Computed values

Task: estimate the PBEsol result for HfTiNbGe in P4mm (lattice parameters set to HfTiNbSn values) (remark: without LO-TO splitting).
Answer: highest zone-center phonon frequency 219 cm-1

Q: What does PBEsol give for LiBiTe2 in R-3m?
A: The bulk modulus is 35 GPa.

Q: What does r2SCAN give for GaAl2P3 in I-4m2 (pressure: 2 GPa)?
A: The lattice constant a is 3.839 Å, the lattice constant c is 16.27 Å, the density is 3.001 g/cm³, the mean distance to the nearest neighbour is 2.349 Å, the shortest distance from P to its first shell of neighbours is 2.348 Å and the longest distance from P to its first shell of neighbours is 2.352 Å.

Task: estimate the r2SCAN result for NiCuTe in F-43m (under biaxial strain of -1% in the (001) plane).
Answer: lowest optical phonon at the zone centre (negative if imaginary) 112.5 cm⁻¹

Task: estimate the PBEsol result for TiNiGe in Pnma (+1.5% biaxial strain in the (001) plane, other dimensions held).
Answer: energy relative to the unstrained cell 7.118 meV/atom and mean in-plane stress, positive in tension 5.421 GPa

Task: estimate the PET-OMAD-S+D3(BJ) (machine-learned potential) result for ZrSn2S2Se4 in C2/m (remark: without LO-TO splitting).
Answer: highest zone-center phonon frequency 305 cm-1

Task: estimate the r2SCAN result for kesterite-type CZTS (under biaxial strain of +1.2% in the (001) plane).
Answer: energy relative to the unstrained cell 1.526 meV/atom and mean in-plane stress, positive in tension 1.012 GPa

Task: estimate the AM05 result for CuAlSnTe4 in I-4.
Answer: elastic constant C44 23.33 GPa, Poisson's ratio (Hill average) 0.269, longitudinal speed of sound in a polycrystal 3.276 km/s, transverse speed of sound in a polycrystal 1.841 km/s and elastic Debye temperature 194.3 K

Q: What does MACE-MPA-0 (machine-learned potential) give for ZrNbSn in I4/mmm (under biaxial strain of +3% in the (110) plane, other dimensions fixed) (remark: without LO-TO splitting)?
A: The highest zone-center phonon frequency is 196 cm-1.

Task: estimate the HSE06 result for PdCu4Sn in F-43m.
Answer: density of states within about 0.2 eV of the Fermi level 0.406 states/eV per atom

Task: estimate the PBEsol result for Li2Ca2AsP in P-4m2.
Answer: theoretical band gap 1.7 eV

Q: What does r2SCAN give for BaAg2SiS3Se in P1?
A: The volume is 24 Å³/atom.

Task: estimate the PBEsol result for Cu2InSb2 in P-3m1.
Answer: lowest optical phonon at the zone centre (negative if imaginary) 71.37 cm⁻¹, resistivity from phonons at 300 K (in the basal plane) 13.02 μΩ cm, resistivity from phonons at 300 K (along c) 18.89 μΩ cm, electron-phonon coupling constant λ 0.485 and electrons' mean free path at 300 K 9.228 nm

Q: What does PBEsol give for Ti4MoPd3 in P4/mmm?
A: The lowest optical phonon at the zone centre (negative if imaginary) is 48.08 cm⁻¹.

Q: What does PET-OMat-S (machine-learned potential) give for TiMoRu3Ir3 in P4mm?
A: The lowest optical phonon at the zone centre (negative if imaginary) is 108.4 cm⁻¹.

Q: What does PBEsol give for Si2N2O in Cmc21 (+1.5% biaxial strain in the (001) plane)?
A: The volume is 12 Å³/atom.
In the lab, unstrained Si2N2O (Cmc21) shows a volume of 11.81 Å³/atom (diffraction).

Task: estimate the HSE06 result for Ta2TiMoP4 in Pmm2.
Answer: density of states within about 0.2 eV of the Fermi level 0.166 states/eV per atom

Task: estimate the rev-vdW-DF2 result for MgTaAu2 in I4/mmm (lattice parameters set to MgTaIr2 values).
Answer: theoretical band gap 0.0 eV

Q: What does PBEsol give for K2SnH6 in P-3m1 (remark: doubtful)?
A: The static dielectric constant is 9.

Task: estimate the PBEsol+D3(BJ) result for KNa2As in Fm-3m.
Answer: bulk modulus 26 GPa

Q: What does PBEsol give for Na2RuO2Cl4 in I4/mmm?
A: The volume is 20 Å³/atom.

Q: What does r2SCAN0 give for Ga5AlAs6 in C222?
A: The theoretical band gap is 2.6 eV.

Q: What does r2SCAN+D3(BJ) give for BaSr in Cmmm?
A: The density of states within about 0.2 eV of the Fermi level is 1.121 states/eV per atom, the mean Fermi velocity is 3.299 10⁵ m/s, the Drude plasma energy (mean over directions) is 2.589 eV and the resistivity times mean free path, ρλ (mean over directions) is 29.75 10⁻¹⁶ Ω m².

Q: What does PET-OMAD-S (machine-learned potential) give for CdGeAs2 in P-4m2?
A: The elastic constant C44 is 35.12 GPa, the Poisson's ratio (Hill average) is 0.323, the longitudinal speed of sound in a polycrystal is 4.035 km/s, the transverse speed of sound in a polycrystal is 2.063 km/s and the elastic Debye temperature is 234.7 K.
In the lab, CdGeAs2 (I-42d) shows a Poisson's ratio of 0.315 and a longitudinal speed of sound of 3.78 km/s. In the lab, CdGeAs2 (chalcopyrite, I-42d) shows a Debye temperature of 257 K (4.2 K, from elastic constants).